KGdMnSe3 (Cmcm) by r2SCAN+rVV10 => magnetic moment 0.00 μB/atom
NbNi4Al5 (P4/mmm) by r²SCAN (remark: metallic, and in good metals electrons carry most of the heat) => electronic thermal conductivity by Wiedemann Franz at 300 K 61 W/(m K), bulk over shear modulus 1.90, longitudinal sound speed 6.94 km/s, transverse sound speed 3.86 km/s, mean sound speed 4.30 km/s, Debye temperature 548 K, minimum lattice thermal conductivity 1.5 W/(m K)
Sc3NiIn5 (P-62m) by r²SCAN => field gradient Vzz (Sc) -0.82 ×10²¹ V/m², field gradient's asymmetry (Sc) 0.47, quadrupole coupling size (Sc) 4.35 MHz, highest NQR line (Sc) 0.910 MHz, field gradient Vzz (Ni) 1.59 ×10²¹ V/m², field gradient's asymmetry (Ni) 0.00
ordered AuBr1.5Cl0.5 (P-1) by r2SCAN+rVV10 => electrons per atom (filled shells, Au 5d) 9.4, band centre from the valence band top (filled shells, Au 5d) -3.52 eV, electrons per atom (filled shells, Br 4p) 5.2, band centre from the valence band top (filled shells, Br 4p) -3.01 eV, electrons per atom (filled shells, Cl 3p) 5.4, band centre from the valence band top (filled shells, Cl 3p) -2.64 eV
NaAg(NO2)2 (sodium silver nitrite) (Fdd2) by r²SCAN => bulk modulus 26 GPa
YZr2Ni9 (P4/mmm) by r²SCAN => electrons per atom (filled shells, Y 4d) 2.6, band centre from the Fermi level (filled shells, Y 4d) -2.63 eV, electrons per atom (filled shells, Zr 4d) 3.3, band centre from the Fermi level (filled shells, Zr 4d) -2.99 eV, electrons per atom (filled shells, Ni 3d) 8.9, band centre from the Fermi level (filled shells, Ni 3d) -1.75 eV
Sr11Re4O24 (I41/a) by HSE06 => theoretical least direct gap 1.16 eV
Sc3HfGa4 (Pmma) by r²SCAN => mean Bader basin volume (Sc) 12.1 Å³, mean Bader basin volume (Hf) 17.9 Å³, mean Bader basin volume (Ga) 23.3 Å³
Cu2MnHfS4 (I-42m) by r²SCAN => field gradient Vzz (Cu) -0.67 ×10²¹ V/m², field gradient's asymmetry (Cu) 0.02, quadrupole coupling size (Cu) 3.56 MHz, highest NQR line (Cu) 1.78 MHz, field gradient Vzz (Mn) 0.82 ×10²¹ V/m², field gradient's asymmetry (Mn) 0.01
Ba2SrCaO4 (P2/m) by r²SCAN => electron density of states mass 0.59 m_e, effective density of conduction states at 300 K 1.1e+19 per cm³, distance to the next conduction band 0.16 eV, hole mass 1.9 m_e, hole density of states mass 2.3 m_e, effective density of valence states at 300 K 8.6e+19 per cm³
MgS (magnesium monosulfide) (R3m) by r²SCAN => bulk modulus 60 GPa [measured: MgS (Fm-3m): bulk modulus 78.9 GPa (powder, high-pressure equation of state)]
K3CeU2O9 (P3m1) by r2SCAN+U => theoretical least direct gap 1.40 eV, theoretical band gap with spin-orbit coupling 1.08 eV